Computed values

With PBE, we obtain for monoclinic N6Nb5Ta in C2/m an electronic density of states near the Fermi level (within about 0.4 eV) of 0.313 states/eV per atom.
Calculations on hexagonal AlCr4N3 in P6_3/mmc with TPSS yield a magnetic moment of 0.98 μB per atom.
Calculations on orthorhombic BGa2Pt3Ti3 in Amm2 with PET-OMat-S (machine-learned potential) (remark: without LO-TO splitting) yield a highest phonon wavenumber at q = 0 (without LO–TO splitting) of 459 1/cm.
With PBEsol, we obtain for tetragonal AlIn5P6 in P-4m2 a ΔE_f of -0.26 eV/atom.
With SCAN, we obtain for trigonal GeSi in P3m1 a mean atomic volume of 21.3 Å³ per atom.
Calculations on monoclinic AuI4Sc in C2/m with LDA yield a calculated minimum direct energy gap of 0.299 eV.
With PBEsol, we obtain for Mg2GeSiO6 in Cc an effective mass of electrons of 0.43 m_0.
With LDA (VWN), we obtain for cubic HgY in Pm-3m (+1% biaxial strain in the (001) plane) a calculated energy gap of 0.00 eV.
With MACE-MPA-0 (machine-learned potential), we obtain for orthorhombic O8SiTiZr2 in Cmm2 (remark: without LO-TO splitting) a highest phonon wavenumber at q = 0 (without LO–TO splitting) of 787 1/cm.
Calculations on trigonal Al3N2P in P3m1 with PBEsol yield a density ρ of 2.928 g/cc, a mean nearest-neighbor separation of 1.990 Å, a unit-cell parameter a of 3.331 Å and a c of 16.52 Å.
Calculations on MgZnSn2O6 in R3 (+1.5% biaxial strain in the (0001) plane) with PBE0@PBE yield a calculated minimum direct energy gap of 4.480 eV.
Calculations on monoclinic Nb2O10Zr3 in C2/m (-0.8% uniaxial strain along [100]) with MACE-MPA-0 (machine-learned potential) yield an energy relative to the unstrained structure of 0.301 meV/atom and a uniaxial stress σ (positive in tension) of -1.093 GPa.
With MACE-MPA-0 (machine-learned potential), we obtain for rhombohedral Al2GaInO6 in R3 (+4.5% uniaxial strain along [1-100]) a mean atomic volume of 10.2 Å³ per atom.
With RPBE, we obtain for Cr2O3 in R-3c (+3.6% shear strain between [11-20] and [1-100]) a largest on-site spin moment of 2.449 Bohr magnetons. In experiments on unstrained Cr2O3 (corundum, R-3c), the ordered moment is 2.76 μB (for Cr, extrapolated to 0 K).
Calculations on cubic titanium dioxide (TiO2) in Fd-3m (at 1.5 GPa) with PBE yield an effective mass of electrons of 0.95 m_0. When TiO2 (anatase, I41/amd) at ambient pressure is measured, the electron mass is 1 m_e (smallest effective mass, slightly oxygen-deficient).
Calculations on trigonal AuBiTe2 in P3m1 with PBEsol yield a density ρ of 7.744 g/cc, a mean nearest-neighbor separation of 2.801 Å, a unit-cell parameter a of 4.580 Å, a c of 7.803 Å and an average first-shell bond length around the Te site of 2.865 Å.
Calculations on B2 RuZr (+2.4% biaxial strain in the (001) plane) with r2SCAN yield a mean atomic volume of 17.9 Å³ per atom. In experiments on unstrained RuZr (Pm-3m), the volume is 17.16 Å³/atom (diffraction).
With PBE, we obtain for monoclinic B12La8Ni5 in C2/m a largest on-site spin moment of 0.000 Bohr magnetons.
With PET-MAD-S 1.6 (machine-learned potential), we obtain for orthorhombic C3Si2Sn in Imm2 a mean atomic volume of 12.1 Å³ per atom.
Calculations on CdSnO2 in P4mm (at 4.5 GPa) with rev-vdW-DF2 (remark: doubtful: the gap is so narrow that the bands may be inverted) yield an effective mass of electrons of 0.35 m_0.
Calculations on PdSe2 in Pbca with optB88-vdW (remark: doubtful: it includes the strain energy of another functional's geometry) yield an energy relative to the pyrite phase of -0.160 meV/atom.
With PW91, we obtain for a two-dimensional crystal of tantalum disulfide (TaS2) (+2% biaxial strain in its plane) an electronic density of states near the Fermi level (within about 0.2 eV) of 0.573 states/eV per atom.
With PBE+D3(BJ), we obtain for Bi4O4Cl3Br in Amm2 (-1.5% biaxial strain in the (001) plane) an energy relative to the unstrained structure of 4.282 meV/atom and an average in-plane normal stress (+ tensile, − compressive) of -2.325 GPa.
Calculations on sudburyite (palladium antimonide) with PET-OMat-S (machine-learned potential) yield a lowest q = 0 optical phonon frequency ν_opt (minus sign if imaginary) of 77.78 1/cm.